Calculated properties

* orthorhombic YBa2Cu3O7: WC (remark: doubtful) average DOS within approximately ±0.4 eV of the Fermi level 0.344 states/eV per atom
* aluminium phosphate (AlPO4) (space group I-4): DFT (r2SCAN) atomic volume 15.4 Å³/atom; vs experiment: volume 12.94 Å³/atom (diffraction)
* Lu2NiSiS6 (space group P4/mmm): DFT-PBE average DOS within approximately ±0.2 eV of the Fermi level 0.393 states/eV per atom
* CaPbHf2O6 (space group P4/mmm): DFT-PBEsol atomic volume 13.8 Å³/atom
* ScIn3O6 (space group R3), -2% uniaxial strain along [11-20]: DFT (LDA) lattice parameter a 5.425 Å, lattice constant c 14.46 Å, crystal density 6.660 g/cm^3, nearest-neighbor distance averaged over all atoms 2.076 Å, d_min(O–first shell) 2.035 Å, longest O bond length in the first coordination shell 2.267 Å
* B1 lead(II) sulfide: PET-MAD-S 1.6 (machine-learned potential) bulk modulus B 56 GPa; vs experiment: bulk modulus 51 GPa (alpha, rock salt (B1), angle-dispersive powder XRD in DAC)
* In3Ga2AlP6 (space group P3m1): DFT-PBE conduction-band effective mass 0.09 m0
* Ti2CoCu (space group P4/mmm), uniaxially strained by +2% along [100]: DFT-PBEsol lattice constant c 2.892 Å, crystal density 6.792 g/cm^3, nearest-neighbor distance averaged over all atoms 2.573 Å, d_min(Ti–first shell) 2.573 Å, longest Ti bond length in the first coordination shell 2.605 Å, avg. transverse strain εT -0.737 %
* ordered In0.5Ga0.5S (space group P-3m1), biaxially strained by +0.75% in the (0001) plane: PBE+D3(BJ) atomic volume 24.1 Å³/atom
* Ta5Ge3 (space group I4/mcm), biaxially strained by -1% in the (001) plane: DFT-PBEsol average DOS within approximately ±0.4 eV of the Fermi level 0.374 states/eV per atom
* PtCo7Ge7Si (space group Cm), biaxially strained by -2% in the (010) plane: r²SCAN+rVV10 atomic volume 12.9 Å³/atom
* AlB2-type CaGa2: revPBE average DOS within approximately ±0.2 eV of the Fermi level 0.466 states/eV per atom, average vF 5.817 10⁵ m/s
* SrMgO2 (space group R-3m): SevenNet-l3i5 (machine-learned potential) ΔHf -2.51 eV/atom
* Ti (space group Im-3m): spline MEAM (force field) atomic volume 17.5 Å³/atom; vs experiment: volume 17.68 Å³/atom (298 K, diffraction)
* ordered W0.5Mo0.5Te2 (space group P-6m2), uniaxially strained by +0.8% along [1-100]: rVV10 strain-induced change in total energy 0.542 meV/atom, uniaxial normal stress (compression negative) 0.831 GPa
* tetragonal NbRu, P = 3 GPa: DFT-PBEsol lowest optical-branch frequency at the BZ center (negative for an imaginary mode) 142.5 cm-1
* ThZr2O6 (space group C2/m): hybrid DFT (HSE06) calculated VBM–CBM gap 6.14 eV
* Fe2CoAu (space group P4/mmm), (110) biaxial strain, ε∥ = -4.5%, ε⊥ = 0: DFT-PBEsol net magnetization 1.74 μ_B/atom
* PbSrHf2O6 (space group P-6m2): LAK atomic volume 15.7 Å³/atom
* ordered VS1.5Te0.5 (space group P3m1): DFT (r2SCAN) average DOS within approximately ±0.4 eV of the Fermi level 0.333 states/eV per atom, spin polarization near the Fermi level -31.50 %, largest local magnetic moment (spin contribution) 0.988 μ_B
* PbAl2SnO6 (space group I-42m), P = 10 GPa: DFT (r2SCAN) calculated VBM–CBM gap 0.55 eV
* SbB2N3 (space group Amm2): DFT (LDA) (remark: doubtful) average DOS within approximately ±0.4 eV of the Fermi level 0.107 states/eV per atom
* ZrMoS4 (space group P-6m2), biaxially strained by -0.8% in the (0001) plane: PBE+D3(BJ) lowest optical-branch frequency at the BZ center (negative for an imaginary mode) 26.28 cm-1
* Au2ZnSnSe4 (space group I-42m): MACE-MPA-0 (machine-learned potential) (remark: without LO-TO splitting) ω_max(Γ) 185 cm-1
* Ba2CoS2Br2 (space group I4/mmm), no spin: DFT (r2SCAN) (remark: doubtful: it includes the strain energy of another functional's geometry) E − E(FM start) 796.9 meV per Co atom
* ordered Sn0.0625Ge0.5625Si0.375 (space group P3m1), biaxially strained by +2.4% in the (0001) plane: DFT-PBE strain perpendicular to the (0001) plane -0.734 %
* FePtNi2 (space group Pmmm): DFT-PBEsol net magnetization 1.07 μ_B/atom
* ordered NaGaS0.5Se1.5 (space group P3m1): DFT (LDA) (remark: doubtful: it includes the strain energy of another functional's geometry) ΔHf -0.12 eV/atom
* In2GeSiO7 (space group Cm), uniaxially strained by -2% along [010]: DFT-PBEsol strain-induced change in total energy 1.680 meV/atom, uniaxial normal stress (compression negative) -2.062 GPa
* Ru2RhAgAl4 (space group R-3m): SevenNet-0 (machine-learned potential) elastic tensor component C44 41.98 GPa, Poisson's ratio (Hill) 0.389, polycrystalline longitudinal sound velocity 5.483 km/s, polycrystalline shear wave velocity 2.336 km/s, Debye temperature derived from elastic moduli 325.7 K
* AuBiS2 (space group P3m1): DFT-PBE lowest optical-branch frequency at the BZ center (negative for an imaginary mode) -32.47 cm-1
* bütschliite K2CaC2O6: LDA+U conduction-band effective mass 1.10 m0